DFT results

BaB6 [Pm-3m], -1.5% biaxial strain in the (111) plane
functional: revPBE+D3(BJ)
E<sub>strained</sub> − E<sub>unstrained</sub>: 5.342 meV atom⁻¹
mean in-plane stress σ<sub>∥</sub> (positive = tensile): -5.371 GPa

Mg<sub>2</sub>Zn<sub>3</sub>O<sub>5</sub> [R3m, rhombohedral], +1.6% biaxial strain in the (0001) plane
functional: DFT (PBEsol)
strain along the (0001) plane normal: -1.290 %

PdCoNi6 [P4/mmm]
functional: DFT (PBE)
net magnetization: 0.76 μ_B/atom

Ge<sub>2</sub>BiGaS<sub>5</sub> [P3m1, trigonal], at 1.5 GPa
functional: rev-vdW-DF2
remark: doubtful: the gap is so narrow that the bands may be inverted
average electron effective mass: 0.25 m_0

tetragonal barium titanate, +1.2% uniaxial strain along [110]
functional: DFT (PBEsol)
mean atomic volume: 12.9 Å3/atom
measured: unstrained BaTiO3 (P4mm): volume 12.86 Å³/atom (diffraction)

Pb<sub>2</sub>Cd<sub>2</sub>SnTe<sub>5</sub> [R3m, rhombohedral], +0.75% biaxial strain in the (0001) plane
functional: DFT (PBEsol)
mean atomic volume: 30.4 Å3/atom

Sn6SSe2Te3 [C2/m], +2% biaxial strain in the (001) plane, other dimensions held
functional: DFT (LDA)
theoretical band gap E<sub>g</sub>: 0.00 eV

Y<sub>2</sub>InN<sub>3</sub> [Immm, orthorhombic]
functional: SevenNet-0+D3(BJ) (machine-learned potential)
remark: without LO-TO splitting
highest phonon wavenumber at q = 0 (without LO–TO splitting): 474 cm⁻¹